DFT results

According to SevenNet-0 (machine-learned potential), TiS (Fm-3m) has a highest zone-center phonon frequency of the computed cell of 304.3 1/cm.
According to MACE-MPA-0+D3(BJ) (machine-learned potential), 3R-MoSSe (R3m) (-3% biaxial strain in the (0001) plane) has a strain energy per atom of 32.60 meV/atom and an avg. in-plane stress (+ = tension) of -9.794 GPa.
According to GGA-PBE, B1 argentous fluoride (-0.5% biaxial strain in the (110) plane) (remark: doubtful) has a near-Fermi-level density of states (DOS, window half-width ≈ 0.2 eV) of 0.181 states/eV per atom.
According to PBE+U, Ni<sub>4</sub>VGeO<sub>8</sub> (Imm2) has a largest atomic spin magnetic moment of 1.780 μ_B.
At the GGA-PBEsol level, RbAu<sub>3</sub>BrICl<sub>2</sub> (P4/mmm) shows a V/N of 26.9 Å³/atom.
At the GGA-PBEsol level, silicon(IV) selenide (P3<sub>1</sub>21) (remark: without LO-TO splitting) shows a highest-frequency Γ mode without LO–TO splitting of 428 1/cm. In experiments on SiSe2 (bulk chain structure of edge-sharing tetrahedra, Ibam), the highest zone-centre phonon is 515 cm⁻¹ (Raman).
According to PET-OMat-S (machine-learned potential), InGa<sub>2</sub>Sb<sub>3</sub> (P3m1) has a lowest q = 0 optical phonon frequency ν<sub>opt</sub> (minus sign if imaginary) of 31.24 1/cm.
According to LDA, In<sub>3</sub>P<sub>2</sub>As (Cm) has a V/N of 25.8 Å³/atom.
At the LAK level, Pb<sub>2</sub>TiSnO<sub>6</sub> (P4/mmm) (P4/mmm order with 67% unlike pairs) shows a calculated band gap E<sub>g</sub> of 3.13 eV.
According to rev-vdW-DF2, W<sub>3</sub>O<sub>5</sub>Se<sub>4</sub> (Amm2) (at 1.5 GPa) has a V/N of 21.4 Å³/atom.
At the GGA-PBE level, orthorhombic lanthanum vanadium trioxide shows a V/N of 12.2 Å³/atom. When LaVO3 (Pnma) is measured, the volume is 12.08 Å³/atom (diffraction).
According to GGA-PBEsol, LiC (Immm) has a unit-cell edge length a of 3.573 Å, a b-axis length of 4.808 Å, a unit-cell edge length c of 5.307 Å, a calculated density of 1.381 g cm⁻³, an average nearest-neighbor distance of 1.719 Å and a shortest C–X distance (X in the first shell) of 1.259 Å. When it is measured, a = 3.656, b = 4.834, c = 5.442 Å (single crystal, powder X-ray diffraction, on the paper's own axes) and the density is 1.3 g/cm³ (orthorhombic).